Simulation summary

Calculations on MoNb (Fd-3m) (constrained to the TaNb lattice) with LAK yield a density of states within about 0.2 eV of the Fermi energy of 0.887 states/eV per atom.
Calculations on In3AsN2 (Cmc2_1) with DFT-r2SCAN yield a mean atomic volume of 19.0 Å^3/atom.
Calculations on MoMnIrSi (Imm2) with MACE-MPA-0 (machine-learned potential) yield a mean atomic volume of 13.4 Å^3/atom.
With DFT-HSE06, we obtain for K2CaCdSb2 (P-4m2) (+2.4% axial strain in the [100] direction) a computed Eg (direct) of 1.211 eV, a strain energy Es of 2.573 meV per atom and a stress along the uniaxial loading direction (positive for tension) of 0.970 GPa.
Calculations on SrAsH (P2_1/m) (+0.8% equibiaxial strain in (010)) with DFT-HSE06 yield a computed Eg (direct) of 1.401 eV, a strain energy Es of 0.583 meV per atom and an average of the two in-plane principal stresses (tension taken as positive) of 0.517 GPa.
With DFT-HSE06, we obtain for fergusonite lutetium niobate (+2% equibiaxial strain in (001)) a computed Eg (direct) of 5.463 eV, a strain energy Es of 5.518 meV per atom and an average of the two in-plane principal stresses (tension taken as positive) of 3.211 GPa.
Experimentally, unstrained CsBrF6 (R-3) has a highest zone-centre phonon of 562 cm⁻¹ (powder, Raman). With PET-OMat-S+D3(BJ) (machine-learned potential), we obtain for CsBrF6 (cesium hexafluorobromate) (R-3m) (+0.75% equibiaxial strain in (11-20)) (remark: without LO-TO splitting) a maximum zone-center phonon frequency (no LO-TO splitting) of 537 cm^-1.
Calculations on BaSnSSe (Pmm2) with DFT-r2SCAN yield a mean atomic volume of 31.9 Å^3/atom.
With PET-OMat-S (machine-learned potential), we obtain for YLuNi2Sb2 (P-4m2) (SL with (m, n) = (2, 2)) a formation enthalpy of -0.89 eV/atom.
Calculations on ScAs3Se6 (R3m) with DFT (LDA) yield a lowest q = 0 optical phonon frequency ν_opt (minus sign if imaginary) of 23.89 cm^-1.
Calculations on SbInSe3 (R3c) with vdW-DF (remark: without LO-TO splitting) yield a maximum zone-center phonon frequency (no LO-TO splitting) of 179 cm^-1.
Calculations on Y2BiO2 (I4/mmm) with SCAN+rVV10 yield a formation enthalpy of -3.04 eV/atom.
Calculations on TiIr7 (Fm-3m) ((001) in-plane biaxial strain of +2%, no out-of-plane cell relaxation) with r²SCAN+SOC yield a computed bandgap energy of 0.00 eV.
With DFT (LDA), we obtain for LiBS2 (I-42d) a formation enthalpy of -0.95 eV/atom.
With HSE06+D3(BJ), we obtain for InSeS2 (P1) a mean atomic volume of 24.7 Å^3/atom.
With PET-MAD-S 1.6 (machine-learned potential), we obtain for YRh2AlGa (Fmm2) a mean atomic volume of 17.6 Å^3/atom.